Calculated properties

In2GaP3 (R3)
functional: DFT-PBEsol
average volume per atom: 23.5 A^3/atom

Zr2PtPd (Amm2)
functional: DFT-r2SCAN
lattice constant a: 4.305 angstrom
cell parameter along the b axis: 3.408 angstrom
cell length c: 10.40 angstrom
density: 10.53 g/cm^3
average distance from each atom to its closest neighbor: 2.793 angstrom

BeAg2GeS4 (I-4), +2.25% shear strain between [110] and [001]
functional: DFT-r2SCAN
strain energy: 0.756 meV atom⁻¹
shear stress: 0.550 GPa

orthorhombic tridymite (silica) (C2221), +1% biaxial strain in the (100) plane
functional: DFT-PBEsol
calculated VBM–CBM gap: 5.55 eV
expt.: unstrained SiO2 (phase not stated): band gap 9.0 eV (indirect)

Cd5Se3Te2 (R3m)
functional: TM
calculated VBM–CBM gap: 0.36 eV
expt.: CdSe0.6Te0.4 (hexagonal, P63mc): band gap 1.55 eV (film, optical absorption)

low-cristobalite AlPO4 (C2221)
functional: GAM
orientationally averaged electronic relative permittivity εr,∞: 2.171
n_avg (long-wavelength limit, mean over directions): 1.474
expt.: AlPO4 (P3221): electronic permittivity 2.35 (along c, optical value quoted from Weber's handbook); AlPO4 (berlinite): refractive index 1.529 (at 589 nm, single tabulated index)

O1-NiO2 (P-3m1)
functional: PET-MAD-S 1.6+D3(BJ) (machine-learned potential)
average volume per atom: 9.9 A^3/atom

Mg2Cd2HgSe5 (Imm2)
functional: DFT-PBEsol
heat of formation: -0.75 eV per atom